First-principles data

| crystal | symmetry | system | functional | remark | result | experimental value |
|---|---|---|---|---|---|---|
| tetragonal Y2SiSe | I41/amd | temperature: 300, mass of: Se, mass: 32.0 | Boltzmann equation in r2SCAN, with Se's mass set to 32 | without scattering by electrons; metallic, and in good metals electrons carry most of the heat; the lattice part leaves out scattering by electrons, so may be too high | κL along b at 300 K (r2SCAN, phonon BTE, modified mass for one element) 20.68 W/(m K); κph ∥ c (300 K, phonon BTE, DFT-r2SCAN, modified mass for one element) 13.18 W/(m K) | - |
| NaCl-type MnTe | - | - | r2SCAN+rVV10 | - | total magnetic moment per atom 0.00 μB per atom | - |
| skutterudite Ge3Ir2Se3 | - | (10-11) slab | r²SCAN | may be polar | surface energy σ 0.99 J/m² | - |
| YAuAl | Pnma | - | r²SCAN | - | crystal density 8.35 g/cm3; signed distance to the hull of all other phases (positive above) -60 meV atom⁻¹; cohesive energy 4.60 eV per atom; DOS(EF) 0.51 per eV per atom | - |
| orthorhombic Ta2BC | Cmcm | - | GGA-PBEsol | - | B0 304 GPa | - |
| monoclinic Mg5Pd2Ga5 | C2/m | (31-3) slab | r²SCAN | - | electron work function 3.80 eV | - |
| hexagonal DyMn6Sn6 | P6/mmm | - | r²SCAN | 4f moments left out; the magnetic order is undecided | total magnetic moment per atom 0.00 μB per atom | saturation moment per atom 0.2385 μB (4.2 K, high-field free-powder magnetisation) |
| rock-salt YAs | Fm-3m | - | r²SCAN | - | cell volume per atom 24.7 Å³/atom | volume 24.21 Å³/atom (diffraction) |
| tetragonal ordered AlSb0.5As0.5 | I-42d | - | r²SCAN | - | crystal density 4.01 g/cm3; signed distance to the hull of all other phases (positive above) 20 meV atom⁻¹; cohesive energy 3.58 eV per atom | - |
| jeppeite (K2Ti6O13) | C2/m | - | r2SCANh, of the electrons alone, at long wavelengths | - | optical birefringence 0.232; refraction index 2.121 | - |
| LaCrPO6 | Cc | - | r2SCAN+U | without scattering by spins | κph,a (300 K, r2SCAN+U BTE) 4.71 W/(m K); b-axis κL at 300 K from the phonon BTE with r2SCAN+U 4.21 W/(m K); c-axis lattice thermal conductivity at 300 K from the Boltzmann transport equation with r2SCAN+U 2.91 W/(m K); r2SCAN+U Boltzmann-transport lattice thermal conductivity κl along the highest-κ direction at 300 K 4.72 W/(m K); orientation-averaged κph at 300 K with all elements monoisotopic (Boltzmann transport, r2SCAN with a Hubbard U correction) 3.95 W/(m K) | - |
| orthorhombic Cu2MgSiSeS3 | Pmn21 | - | r²SCAN | - | G-modulus 29 GPa; elastic modulus 77 GPa | - |
| PbLa2Br2 | P-3m1 | - | HSEsol | - | cell volume per atom 35.5 Å³/atom | - |
| Cu2HgSnTe4 | I-42m | - | r2SCAN+rVV10 | - | luminous transmittance in daylight (10 nm film) 44 %; plasmonic quality factor −ε1/ε2 at 633 nm 0.00; reflectance R at λ = 633 nm 34 %; variation of reflectance R with polarisation at 633 nm 1 points | - |
| orthorhombic Ba4SbCl5 | Immm | (011) slab | r²SCAN | - | surface energy σ 0.18 J/m² | - |
| L12-ordered CoPt3 | - | - | Meep, on r2SCAN | - | 365 nm extinction ratio as a wire-grid polarizer 27.5 dB; TM transmittance of the wire-grid polarizer at 365 nm 71 % | - |